First-principles data

Within r2SCAN meta-GGA, monoclinic Sc4CN (P2/m) is found to have a compression modulus of 94 GPa.

NiGa14AlO24 (P1) was studied in HSEsol, where its ρ_calc equals 5.93 g/cm³ and its ΔE vs. competing phases equals 24 meV atom⁻¹.

trigonal actinium sesquioxide (Ac2O3) (P-3m1) was studied in the study of doping limits (r2SCAN, against HSE06's band edges), where its n-type Fermi-level limit below E_C equals -0.17 eV and its p-type doping limit relative to the valence band maximum equals 0.96 eV.

cubic Pd3In (Pm-3m) was studied in r2SCAN meta-GGA, where its net magnetic moment μ equals 0.00 μB/atom.

Within r2SCAN+rVV10, hexagonal Ti3AlB4 (P-6m2) is found to have a calculated band gap of 0.00 eV.

tetragonal CaAu2O4 (I4_1/a) was studied in r2SCAN meta-GGA, where its volume per atom equals 13.0 Å3/atom. When it is measured, the volume is 12.86 Å³/atom (diffraction).

monoclinic Ag2CdSiS4 (Pc) was studied in G₀W₀@r2SCAN, where its calculated electronic energy gap E_g in the G0W0 approximation equals 2.73 eV. Measurements on Ag2CdSiS4 (Pmn21) find a band gap of 2.56 eV (powder, diffuse reflectance).

Within DFT (PBEsol), hexagonal Ta3AlC2 (P6_3/mmc) is found to have a shear modulus of 168 GPa and an E-modulus of 407 GPa.

The (100) surface plane of tetragonal LiInSnSe4 (I-4) was studied in band alignment (HSE06, as a correction to r2SCAN+rVV10) (remark: about 0.4 eV more on a face of like energy), where its HSE06 driving force for photocatalytic H₂ evolution at pH 7 equals -0.71 eV and its minimum HSE06 band-edge margin of the lowest-energy surface for straddling the water redox potentials at neutral pH equals -0.71 eV.

Within r2SCAN meta-GGA, clinopyroxene zinc metasilicate is found to have a volume per atom of 11.1 Å3/atom. Measurements on it find a volume of 11.05 Å³/atom (diffraction).

Within r2SCAN meta-GGA, orthorhombic Nd6InSi2 (Immm) is found to have a formation energy per atom of -0.57 eV atom⁻¹.

triclinic Pb7CuSn8Te16 (P1) was studied in HSEsol, where its calculated band gap equals 0.00 eV.

Rhodium substituting for titanium (RhTi) in tetragonal BaSr3Ti4O12 (I4mm) was studied in the study of a defect (r2SCAN, along one configuration coordinate), where its defect emission linewidth (FWHM) at room temperature equals 0.56 eV and its Huang-Rhys factor of the defect equals 8.1.

12R-Cs2NaCrF6 was studied in HSE06 hybrid DFT, where its calculated E_g^dir equals 5.93 eV and its calculated band gap including spin-orbit coupling equals 5.91 eV.

tetragonal Sc10Te19 (P4_2/n) was studied in r2SCAN+rVV10, where its calculated band gap equals 0.00 eV.

Ti53InC27N27 (P1) was studied in r2SCAN meta-GGA, where its net magnetic moment μ equals 0.00 μB/atom.

monoclinic Cd2Zn2Te3Se (C2) was studied in G₀W₀@r2SCAN (with r2SCAN's spin-orbit coupling added), where its calculated smallest direct gap from G0W0 with spin-orbit coupling equals 1.77 eV and its calculated offset of the smallest direct gap above the band gap in G0W0 with SOC equals 0.00 eV.

Rb16Fe15VF48 (Fmmm) was studied in r2SCAN+U, where its calculated band gap equals 2.19 eV.

Within r2SCAN meta-GGA, tetragonal Fe3GaSi2 (P4/mmm) is found to have a compression modulus of 249 GPa.

Within DFT (PBEsol), cubic Hf6Ni8Be15 (Fm-3m) is found to have a net magnetic moment μ of 0.00 μB/atom.

Within r2SCAN meta-GGA, SrRu3O9 (P6/mmm) is found to have a calculated band gap of 0.00 eV.

monoclinic BiScO4 (P2/c) was studied in r2SCAN's bands and phonons, by Fröhlich's formula, where its dimensionless Fröhlich carrier–phonon coupling (greater of α_e and α_h, r²SCAN phonons) equals 3.5.

CrPt2 (Cmmm) was studied in r2SCAN meta-GGA, where its ρ_calc equals 16.66 g/cm³, its ΔE vs. competing phases equals 25 meV atom⁻¹, its atomisation energy per atom equals 5.34 eV atom⁻¹ and its electronic density of states at the Fermi level N(E_F) equals 0.66 per eV per atom.

Within r2SCAN meta-GGA, the (201) surface plane of orthorhombic La4N3F (Cmmm) is found to have a workfunction of 2.07 eV.

Within r2SCAN meta-GGA, monoclinic MgVSi2O6 (C2/c) is found to have a volume per atom of 10.3 Å3/atom.

Within a learned potential, on slabs that it relaxed and DFT didn't, tetragonal Ta5Ga3 (I4/mcm) (face: (0 0 1)) is found to have a weighted surface energy ⟨γ⟩ from the Wulff construction (slabs optimised with an ML potential, not with DFT) of 2.69 J/m², an area fraction of the dominant facet family in the Wulff shape (MLIP-relaxed slabs, no DFT relaxation) of 33 %, an equilibrium morphology flatness from MLFF-optimised slabs without DFT re-optimisation of 1.07, an equilibrium crystal shape (ECS) elongation from MLFF-relaxed slabs without DFT relaxation of 1, a sphericity Ψ of the Wulff construction from slabs optimized with a machine-learned interatomic potential and not with DFT of 0.98 and a proportion of the equilibrium habit covered by {001} faces, based on MLP-relaxed slabs without DFT re-relaxation of 2 %.

Within r2SCAN meta-GGA, V6CrGa (I4/mmm) is found to have a ρ_calc of 6.80 g/cm³, a ΔE vs. competing phases of 63 meV atom⁻¹, an atomisation energy per atom of 4.38 eV atom⁻¹ and an electronic density of states at the Fermi level N(E_F) of 0.78 per eV per atom.

rhombohedral cadmium orthosilicate (Cd2SiO4) (R-3) was studied in the study of doping limits (r2SCAN, against HSE06's band edges), where its p-type doping limit relative to the valence band maximum equals 2.02 eV.

The (111) surface plane of cubic ZrPd3 (Pm-3m) was studied in r2SCAN meta-GGA, where its workfunction equals 4.71 eV.

Mn5Rh (Cmmm) was studied in r2SCAN meta-GGA, where its formation energy per atom equals -0.20 eV atom⁻¹.

HfZr3O8 (I-42m) was studied in r2SCAN meta-GGA, where its compression modulus equals 190 GPa.

orthorhombic Ag8CoSn3Te4S8 (Fmm2) was studied in r2SCAN+rVV10, where its net magnetic moment μ equals 0.13 μB/atom.